Crystal	Symmetry	Case	measured	Functional	Remark	Result
Hf2As2S	P-3m1, no. 164	-	-	PBEsol	-	lowest optical phonon frequency at Γ (imaginary shown as negative) 41.73 1/cm
Zr3Si3N8	C2, no. 5	-	-	r2SCAN	-	distance from nitrogen to the closest atom in its first coordination shell 1.698 angstrom; longest N–neighbour distance in the first coordination sphere 1.849 angstrom
NaLi3H4	Pmmm, no. 47	under biaxial strain of -1.5% in the (100) plane	-	PBE	-	lowest optical phonon frequency at Γ (imaginary shown as negative) 148.7 1/cm; average high-frequency dielectric constant 3.850; isotropically averaged refractive index n(λ → ∞) 1.962
TaNbAsP	Imm2, no. 44	under biaxial strain of +2.4% in the (001) plane	-	rSCAN	doubtful	average Fermi velocity 3.330 10⁵ m/s
Al2SiO5	C2/c, no. 15	-	-	r2SCAN	-	total energy with respect to the Pnma structure 78.82 meV per atom
TiO2	P3_221, no. 154	-	TiO2 (P42/mnm): Poisson's ratio 0.28 (296 K, purity 99.6%, sample density 4.01 g/cm3); TiO2 (phase not stated): Debye temperature 760 K (limit as T approaches 0 K); TiO2 (rutile, P42/mnm): longitudinal speed of sound 9.262 km/s (single crystal, 298 K, Hill average from single-crystal constants, ultrasonic pulse), transverse speed of sound 5.04 km/s (isotropic polycrystalline average)	MACE-MPA-0 (machine-learned potential)	-	C44 15.68 GPa; Poisson's ratio (Voigt–Reuss–Hill average) 0.300; v_L (polycrystal) 4.975 km s⁻¹; aggregate shear-wave velocity V_S 2.660 km s⁻¹; elastic Debye temperature θ_D 327.4 K
SiSI2	C2/m, no. 12	-	-	vdW-DF	-	density of states N(E) averaged over approximately E_F ± 0.2 eV 0.552 states/eV per atom
WMoS4	-	2D form	-	LDA	-	electron affinity (EA) 4.42 eV
GeSn2N4	P2_1/m, no. 11	-	-	PBE	-	average electron effective mass 0.11 m_e
Hf2ZrSiO8	P-4m2, no. 115	external pressure of 1.5 GPa	-	PBE	-	calculated energy gap 1.76 eV
LiZrNbCo	Pmm2, no. 25	-	-	RPBE	-	density of states N(E) averaged over approximately E_F ± 0.2 eV 0.977 states/eV per atom
Zr2S3Te	P3m1, no. 156	-	-	PBE+D3(BJ)	-	calculated density 4.750 g/cm³; avg. NN distance r_NN 2.607 angstrom; a 3.682 angstrom; lattice constant c 12.10 angstrom; mean Zr-site bond distance (CN = 6) 2.640 angstrom
TaRu	P4/mmm	-	-	r2SCAN	-	density of states N(E) averaged over approximately E_F ± 0.2 eV 0.985 states/eV per atom; average Fermi velocity 4.969 10⁵ m/s
Cu	I4/mmm, no. 139	-	Cu (Fm-3m): volume 11.49 Å³/atom (180 K, diffraction)	EAM (force field)	-	atomic volume 11.8 Å³/atom
KNbO3	Amm2, no. 38	under biaxial strain of -1% in the (100) plane	-	revPBE	-	calculated energy gap 1.86 eV
CuAu-ordered Ga2AsSb	-	under biaxial strain of -1.2% in the (001) plane	-	PBEsol	-	atomic volume 25.4 Å³/atom